DFT results

Task: estimate the HSE06 result for LiBiSi2O6 [C2/c].
Answer: calculated E_g (direct) 5.09 eV

Q: What does HSE06 give for BiSbTe [Pnma]?
A: The calculated E_g (direct) is 0.08 eV.

Q: What does HSE06 give for Ag2KPS4 [I-42m]?
A: The calculated E_g (direct) is 2.62 eV.

Q: What does HSE06 give for Ba2O5Y2 [Pbam]?
A: The calculated E_g (direct) is 4.45 eV and the calculated electronic band gap E_g with SOC included is 4.32 eV.

Q: What does HSE06 give for Hg2CdTeSe2 [Cmc21]?
A: The calculated E_g (direct) is 0.45 eV and the calculated electronic band gap E_g with SOC included is 0.28 eV.

Q: What does HSE06 give for Cd2SeTe2Zn [Imm2]?
A: The calculated E_g (direct) is 1.39 eV, the calculated electronic band gap E_g with SOC included is 1.18 eV, the mass density is 5.59 g/cm^3 and the decomposition energy (negative if stable) is 46 meV atom⁻¹.

Q: What does HSE06 give for CdIn4Sb4Se [R3m]?
A: The calculated E_g (direct) is 0.27 eV, the calculated electronic band gap E_g with SOC included is 0.00 eV, the mass density is 5.56 g/cm^3 and the decomposition energy (negative if stable) is 19 meV atom⁻¹.

Q: What does HSE06 give for KO3PdPr [C2/m] (remark: 4f levels left out)?
A: The calculated E_g (direct) is 2.56 eV.

Task: estimate the HSE06 result for AlInS3 [P6_1].
Answer: calculated E_g (direct) 3.53 eV and calculated electronic band gap E_g with SOC included 3.44 eV

Q: What does HSE06 give for AlAsMg2N4 [Pmn2_1]?
A: The calculated E_g (direct) is 4.06 eV, the calculated electronic band gap E_g with SOC included is 4.04 eV, the mass density is 3.74 g/cm^3 and the decomposition energy (negative if stable) is 18 meV atom⁻¹.

Task: estimate the r2SCANh result for CaVO2 [R-3m].
Answer: calculated E_g (direct) 3.04 eV and mass density 4.44 g/cm^3

Task: estimate the HSE06+D3 result for GeSe4Zn2 [I-42m].
Answer: calculated E_g (direct) 2.64 eV, calculated electronic band gap E_g with SOC included 2.49 eV, mass density 5.26 g/cm^3 and decomposition energy (negative if stable) 5 meV atom⁻¹

Q: What does HSE06 give for LaO6Pa2 [P-3m1]?
A: The calculated E_g (direct) is 0.97 eV, the mass density is 9.22 g/cm^3 and the decomposition energy (negative if stable) is 19 meV atom⁻¹.

Task: estimate the HSE06 result for BaBe2N2 [I4/mcm].
Answer: calculated E_g (direct) 2.39 eV and calculated electronic band gap E_g with SOC included 2.34 eV

Task: estimate the HSE06 result for GaInSeTe [P-6m2].
Answer: calculated E_g (direct) 1.09 eV and calculated electronic band gap E_g with SOC included 0.97 eV

Task: estimate the HSEsol result for KO3Ta [Pm-3m].
Answer: calculated E_g (direct) 4.20 eV, mass density 7.16 g/cm^3 and decomposition energy (negative if stable) -80 meV atom⁻¹
As measured, it has a smallest direct gap of 4.35 eV (single crystal, spectroscopic ellipsometry) and a density of 7.022 g/cm³ (cubic perovskite, calculated from crystal structure).

Q: What does r2SCANh give for O24PbSi5Zn12 [P1]?
A: The calculated E_g (direct) is 3.38 eV, the calculated electronic band gap E_g with SOC included is 3.39 eV, the mass density is 4.71 g/cm^3 and the decomposition energy (negative if stable) is 34 meV atom⁻¹.

Q: What does HSE06 give for Ca3Ti2O7 [I4/mmm]?
A: The calculated E_g (direct) is 3.89 eV and the mass density is 3.81 g/cm^3.
In the lab, Ca3Ti2O7 (Cmc21) shows a band gap of 3.94 eV (single crystal, 300 K, optical absorption) and a density of 3.75 g/cm³ (annealed at 1200 C).

Task: estimate the HSE06 result for BaBeO4Si [Cm].
Answer: calculated E_g (direct) 6.38 eV and calculated electronic band gap E_g with SOC included 6.32 eV

Q: What does HSE06 give for F2O2Sr2 [C2/m]?
A: The calculated E_g (direct) is 5.62 eV and the calculated electronic band gap E_g with SOC included is 5.37 eV.

Task: estimate the HSE06+D3 result for Cl6SnTl2 [Fm-3m].
Answer: calculated E_g (direct) 3.95 eV, calculated electronic band gap E_g with SOC included 3.88 eV, mass density 4.74 g/cm^3 and decomposition energy (negative if stable) -97 meV atom⁻¹

Q: What does rev-vdW-DF2 give for CdI2-type GeI2 [P-3m1]?
A: The calculated E_g (direct) is 1.91 eV.
Experimentally, it has a band gap of 2.59 eV (optical measurement).

Task: estimate the HSE06 result for BBaBiO4 [Pna2_1].
Answer: calculated E_g (direct) 5.20 eV and calculated electronic band gap E_g with SOC included 4.36 eV

Task: estimate the HSE06 result for Nb3O24Sc11 [P1].
Answer: calculated E_g (direct) 4.84 eV and calculated electronic band gap E_g with SOC included 4.80 eV

Task: estimate the HSEsol result for Cu3AsSe4 [I-42m].
Answer: calculated E_g (direct) 0.38 eV, mass density 5.80 g/cm^3 and decomposition energy (negative if stable) -44 meV atom⁻¹
Experiment gives it a band gap of 0.88 eV (298 K) and a density of 5.61 g/cm³.

Q: What does HSE06 give for arsenopyrite-type RuSbTe?
A: The calculated E_g (direct) is 1.27 eV and the calculated electronic band gap E_g with SOC included is 1.09 eV.
When it is measured, the band gap is 0.5 eV (thermal gap, from data above 500 K, resistivity vs temperature) and the band gap is 0.5 eV.

Q: What does HSE06 give for Ag2HgSe4Si [I-42m]?
A: The calculated E_g (direct) is 0.96 eV and the calculated electronic band gap E_g with SOC included is 0.88 eV.

Task: estimate the HSE06 result for TeSe4 [Cc].
Answer: calculated E_g (direct) 1.31 eV
Experiment gives Te0.2Se0.8 (alloy, P3121) a band gap of 1.53 eV (film, transmittance and reflectance).

Task: estimate the HSE06 result for Al2O6Sr3 [P2_1/c].
Answer: calculated E_g (direct) 4.65 eV
Experimentally, Al2O6Sr3 (Pa-3) has a band gap of 6.3 eV.

Q: What does HSE06 give for CrS4ScZn [Imma]?
A: The calculated E_g (direct) is 2.03 eV.

Q: What does r2SCAN give for BLaO6W [P2_1]?
A: The calculated E_g (direct) is 4.66 eV.

Task: estimate the HSE06 result for RbC4O3N2H4Cl [P2_1/c].
Answer: calculated E_g (direct) 4.87 eV